Simulation summary

- rock-salt LaTe in Fm-3m, (110)-oriented surface, d_slab = 13.6 Å: rVV10 (remark: doubtful: it includes the strain energy of another functional's geometry) surface energy γ 0.87 J m⁻²
- ordered In0.25Ga0.75Te0.375Se0.625 in P3m1, Sn dopant on a Ga site (site 1 of 6), 5.56% Sn doping: PBE+D3(BJ) computed energy separation between the highest filled and lowest empty states 0.000 eV
- ordered Ga0.5In0.5As0.5Sb0.5 in P3m1, (11-20)-oriented surface, d_slab = 8.7 Å: MACE-MPA-0 (machine-learned potential) surface energy γ 0.40 J m⁻²
- ordered Ga0.8Al0.2As in Cm, neutral As-site vacancy (site 3 of 5), vs. pure elements, 30 atoms/cell: GGA-PBE (remark: doubtful) defect formation enthalpy ΔHf 3.42 eV
- antifluorite Li2Te in Fm-3m, (111)-oriented surface, d_slab = 11.3 Å: vdW-DF-cx E_vac − E_VBM 4.54 eV
- BiISe in Pnma: HSE06@PBE computed bandgap energy 2.21 eV; vs measured: band gap 1.29 eV (powder, diffuse reflectance)
- AuBiCuSn in P3m1, (11-20)-oriented surface, d_slab = 6.7 Å: GGA-PBE surface energy γ 0.56 J m⁻²
- GeC in Imm2, sheet, 1 layer: rev-vdW-DF2 formation energy per atom 0.78 eV/atom
- Ga4NP3 in P3m1: PET-OMAD-S (machine-learned potential) formation energy per atom -0.28 eV/atom
- rutile VO2 in P42/mnm, (100) surface, 11.3 Å film: LDA work function 6.03 eV; vs measured: VO2 (P21/c): work function 4.81 eV
- Ca2NI in R-3m, (11-20) surface, 3.8 Å film: HSE06@PBE computed bandgap energy 2.29 eV
- PdPtSi in I-4m2: r2SCAN+rVV10 electronic density of states near the Fermi level (within about 0.4 eV) 0.379 states/eV per atom
- MgZn2O3 in P3m1, neutral Li interstitial, 48-atom cell: GGA-PBE largest displacement of a host atom 0.140 Å
- HfO2 in P42/nmc, neutral O-site vacancy, supercell of 24 atoms, under oxygen-rich conditions: MACE-MPA-0 (machine-learned potential) defect formation enthalpy ΔHf 5.76 eV
- Ga6Te2SSe3, sheet: PBEsol+D3 (remark: doubtful: it includes the strain energy of another functional's geometry) ΔE_mix vs. isostructural 2D Ga2TeSe and 2D Ga2SSe -10.61 meV atom⁻¹
- FeNi in R-3m: GGA-PBEsol electronic density of states near the Fermi level (within about 0.4 eV) 1.088 states/eV per atom, spin polarisation near the Fermi level -35.90 %, largest local magnetic moment (spin contribution) 2.415 μ_B; vs measured: Fe0.5Ni0.5 (alloy, Fm-3m): ordered moment 2.6 μB (for Fe, neutron diffraction and magnetometry)